Computed values

tetragonal FeCo4 in I4/m was studied in r²SCAN, where its bulk modulus equals 202 GPa.
Within HSE, monoclinic Ca3Cr2Si4O14 in C2/c is found to have a calculated smallest direct band-gap energy E_g,dir of 4.35 eV.
1T-ZrS2 in P-3m1 was studied in r2SCAN+rVV10, where its bulk modulus equals 38 GPa. Experimentally, it has a bulk modulus of 32.7 GPa (powder, synchrotron XRD without pressure medium).
rhombohedral Bi2InS4(0001) in R-3m was studied in r2SCAN+rVV10, where its E_vac − E_F equals 5.02 eV.
In3Se in R-3m was studied in r2SCAN+rVV10, for the best-conducting or the mean polarisation, where its lowest plasmon resonance energy (max-conductivity or avg. polarization) equals 12.66 eV.
rhombohedral ZnGaPS in R3m was studied in HSE, where its calculated smallest direct band-gap energy E_g,dir equals 2.79 eV.
Within r²SCAN, tetragonal CeMo2Si2C(103) in P4/mmm is found to have an E_surf of 1.95 J/m2.
Within r2SCAN, harmonic, Cu2HgSnS4 in I-42m is found to have an RMS displacement of Sn along one axis at 298 K (r2SCAN) of 0.0965 Å.
tetragonal AgMg2AlTe4 in I-42m was studied in PBEsol, with HSE06's band energies, where its acoustic-phonon contribution to the hole resistivity, to the nearest 5% equals 5 %, its hole momentum relaxation time equals 32 fs, its c-axis hole mobility (tetragonal, trigonal or hexagonal crystal) equals 95 cm²/Vs, its mobility of holes along the most favourable axis, computed using full matrix elements equals 95 cm²/Vs, its absolute value of the Seebeck coefficient S at p = 10¹⁸ cm⁻³ (p-type, same model) equals 430 uV/K and its hole density-of-states effective mass (HSE06 bands) equals 0.75 m_e.
Within r²SCAN, cubic ScFe2(311) in Fd-3m is found to have an E_surf of 1.97 J/m2.
zinc-blende magnesium sulfide was studied in r2SCAN+rVV10, from the elastic constants, where its longitudinal sound velocity v_l (polycrystalline average) equals 6.53 km/s, its shear-wave speed in the polycrystal equals 3.15 km/s and its Debye temperature θ_D calculated from elastic constants equals 367 K.
tetragonal CaAg2SnS4 in I-42m was studied in r2SCAN+rVV10, where its total magnetic moment per atom equals 0.00 μB/atom.
monoclinic TlCuPSe3 in P21/c was studied in strained cells' stresses (r2SCAN+rVV10), where its input longitudinal modulus for the AMSET calculation equals 48 GPa.
Within Meep, on r2SCAN+rVV10, monoclinic HgGeSe in P21/m is found to have a 193 nm extinction ratio as a wire-grid polarizer of 9.9 dB and a WGP transmission T (λ = 193 nm) of 25 %.
Within r2SCAN+rVV10, from the optical spectrum, monoclinic K2Sb3S6 in C2/m (wavelength: 633, thickness: 10) is found to have an intraband plasma energy ħω_p of 1.79 eV.
monoclinic Ca2VN3 in C2/c was studied in r²SCAN, where its formation energy equals -1.41 eV per atom.
Pd7Zn in Fm-3m was studied in r²SCAN, where its average volume per atom equals 14.7 Å³/atom.
monoclinic BiMoO4 in P21/c was studied in r²SCAN, where its highest magnetic moment on any atom equals 0.43 μ_B, its volume magnetization μ_0M equals 0.14 T and its energy advantage of parallel spin alignment over the best alternative arrangement equals 1 meV per magnetic atom.
hexagonal SrAgAs in P63/mmc was studied in r²SCAN, where its bulk modulus equals 55 GPa.
trigonal NaBiGeTe3 in P3m1 was studied in r2SCAN+rVV10, where its average volume per atom equals 30.4 Å³/atom.
Within r²SCAN, monoclinic KSbP2S6(10-2) in P21 is found to have an E_surf of 0.15 J/m2.
Within r2SCAN+U, orthorhombic Co2Ge3O8 in Pmn21 is found to have a mass density of 5.73 g/cc and an energy relative to the most stable decomposition products of 18 meV atom⁻¹. When Co2Ge3O8 (ordered spinel, P4332) is measured, the density is 5.51 g/cm³ (X-ray density).
Within r2SCAN+rVV10, tetragonal AgCd2AlSe4 in I-42m is found to have a lattice contribution to the thermal conductivity at 300 K, maximized over direction (Boltzmann equation, r2SCAN functional) of 1.67 W/mK.
Within HSE, cubic Cd4B6O13 in I-43m is found to have a calculated E_gap of 4.23 eV.
Within r²SCAN, tetragonal Pd4Cu3Al2(114) in I4/mmm is found to have an E_vac − E_F of 4.62 eV.
tetragonal BiGa2Se4 in P4/nnc was studied in HSE, where its calculated smallest direct band-gap energy E_g,dir equals 2.86 eV and its calculated E_g (with SOC) equals 2.00 eV.
Within Boltzmann equation in the hybrid HSE06, tetragonal Be2GeSiN4 in I-4 is found to have a coherence (tunnelling) conductivity normalised to total κ_L at 300 K (HSE06 + BTE) of 0.00 %, a HSE06 Boltzmann-transport lattice thermal conductivity anisotropy (highest/lowest direction) at 300 K of 1.22, a κ_L along the lowest-κ direction at 300 K (HSE06, BTE) of 92.21 W/mK, an average phonon linewidth-to-frequency ratio at 300 K from the Boltzmann transport equation with HSE06 of 0.20 % and an average lattice thermal conductivity at 300 K (HSE06) of 98.9 W/mK.
Heusler Co2MnSn (transition: Curie) was studied in r2SCAN linear response, Monte Carlo, where its Curie point from linear-response theory equals 941 K. As measured, it has a Curie temperature of 829 K (Heusler).
Within a photodiode's simulation (drift-diffusion, with HSE06's gap and AMSET on r2SCAN's bands), orthorhombic Zr3WN6 in Iba2 (wavelength: 430, thickness: 500, diameter: 20, bias: 1.2, gap: HSE06, bands: semilocal) is found to have a PD bandwidth of 5.77 GHz, a quantum efficiency under 430 nm illumination of 99 %, a bandwidth-efficiency product of 5.72 GHz and a saturation current density J_sat of 7045.0 A/cm².
Within r²SCAN, tetragonal Nb3Ga2 in P4/mbm is found to have an electrical resistivity of a square nanowire 8 nm wide at 300 K (r2SCAN) of 24.0 μΩ-cm.
trigonal SbSe2 in P-3m1 was studied in r2SCAN+rVV10, where its charge-current spin polarization P_j (majority spin positive) equals 0.00 %, its root mean square Fermi velocity equals 5.29 10⁵ m/s, its lowest Drude plasma frequency in any crystal direction equals 2.95 eV, its product of bulk resistivity and electron mean free path equals 19.4 10⁻¹⁶ Ω m², its (ρλ)_min (best transport axis) equals 16.8 10⁻¹⁶ Ω m² and its worst-axis ρλ product equals 27.9 10⁻¹⁶ Ω m².
Within r2SCAN+U, TiSnO4 in P-421m is found to have a calculated E_gap of 2.42 eV.